Simulation summary

Compound & Space group & System & Method & Remark & Result & expt. \\
\hline
wurtzite BN & - & +2.4% strain applied along the [1-100] axis & GGA-PBE & - & effective mass of electrons 0.42 mₑ & - \\
SrZrFe$_4$ & F-43m & FM & GGA-PBE & - & lattice parameter a 7.287 Å; mass density 6.906 g/cc; ⟨d$_{NN}$⟩ 2.714 Å & - \\
SnSi$_3$O$_8$ & C2/m & - & GGA-PBEsol & - & hole conductivity effective mass (directional harmonic mean) 1.311 mₑ & - \\
delafossite CuCrO$_2$ & - & - & GGA-PBE & not the ground state & mass density 5.446 g/cc; ⟨d$_{NN}$⟩ 1.897 Å; lattice parameter a 3.014 Å; cell length c 17.15 Å; mean distance d$_{avg}$ of the 2 nearest atoms from the Cu site 1.860 Å & a = 2.971, c = 17.074 Å (powder, 295 K, XRD) \\